Computed values

We ran hybrid DFT (HSE06) on VPdS2 (P-6m2) and found that its E_f is -0.87 eV atom⁻¹. When BePb3S3Se (Pmmm) is calculated with DFT (r2SCAN), the E_f is -0.43 eV atom⁻¹. We ran HSE06+D3(BJ) on C8H8BrNSe2 (P2_1) (remark: doubtful: it includes the strain energy of another functional's geometry) and found that its E_f is 0.03 eV atom⁻¹. We ran DFT-PBEsol on NbW4Cr5 (P4/mmm) and found that its E_f is 0.03 eV atom⁻¹. When CoCuAl (Imma) is calculated with MS-PBEl (remark: doubtful: it includes the strain energy of another functional's geometry), the E_f is -0.15 eV atom⁻¹. When ZrSnSe2Te2 (P-3m1) is calculated with HSE06+D3(BJ) (remark: doubtful: it includes the strain energy of another functional's geometry), the E_f is -0.79 eV atom⁻¹. We ran HSE06+D3(BJ) on W3TiS6Te2 (Imm2) and found that its E_f is -0.86 eV atom⁻¹. We ran PET-MAD-S 1.6+D3(BJ) (machine-learned potential) on sodium hexafluorotitanate (P-31m) and found that its E_f is -3.49 eV atom⁻¹. We ran DFT (r2SCAN) on Ag2CuSnS4 (I-42m) and found that its E_f is -0.31 eV atom⁻¹. We ran mBEEF on PuAl3 (Pm-3m) (remark: doubtful: it includes the strain energy of another functional's geometry) and found that its E_f is -0.43 eV atom⁻¹. Experimentally, PuAl3 (phase not stated) has a formation enthalpy of -180.8 kJ/mol. When PdZn (Pmmn) is calculated with SevenNet-l3i5 (machine-learned potential), the E_f is -0.46 eV atom⁻¹. When RuPt4Ni3 (I4/mmm) is calculated with r2SCAN+rVV10, the E_f is -0.05 eV atom⁻¹. When lanthanum diantimonide (P4/nmm) is calculated with DFT-PBEsol, the E_f is -0.81 eV atom⁻¹. Experiment gives LaSb2 (Cmce) a formation enthalpy of -276 kJ/mol (300 K, direct-reaction isoperibol calorimetry). When MgZnS2 (P3m1) is calculated with rMS-RPBEl, the E_f is -1.05 eV atom⁻¹. We ran DFT (r2SCAN) on Ba2IrO4 (P2/m) and found that its E_f is -1.89 eV atom⁻¹. When PtGa (R-3m) is calculated with hybrid DFT (HSE06) (remark: doubtful: it includes the strain energy of another functional's geometry), the E_f is -0.64 eV atom⁻¹. Experiment gives PtGa (P213) a formation enthalpy of -114.6 kJ/mol (298 K, direct synthesis calorimetry). When HgMg2S2Te (P3m1) is calculated with WC (remark: doubtful: it includes the strain energy of another functional's geometry), the E_f is -0.86 eV atom⁻¹. We ran hybrid DFT (HSE06) on Ag7Au (C2/m) and found that its E_f is -0.02 eV atom⁻¹. When BaSrIr2O6 (P3m1) is calculated with DFT (LDA) (remark: doubtful: it includes the strain energy of another functional's geometry), the E_f is -1.99 eV atom⁻¹. When YNiIn (P-62m) is calculated with DFT-PBEsol, the E_f is -0.55 eV atom⁻¹. We ran r2SCAN+D3(BJ) on GaAlNP (Pmn21) and found that its E_f is -0.59 eV atom⁻¹. We ran SevenNet-l3i5 (machine-learned potential) on HfNbO4 (I-4m2) and found that its E_f is -2.93 eV atom⁻¹. We ran DFT (LDA) on RbAlI4O12 (C2) (remark: doubtful: it includes the strain energy of another functional's geometry) and found that its E_f is -0.90 eV atom⁻¹. We ran MACE-MPA-0 (machine-learned potential) on Ti2InAl (P4/mmm) and found that its E_f is -0.29 eV atom⁻¹.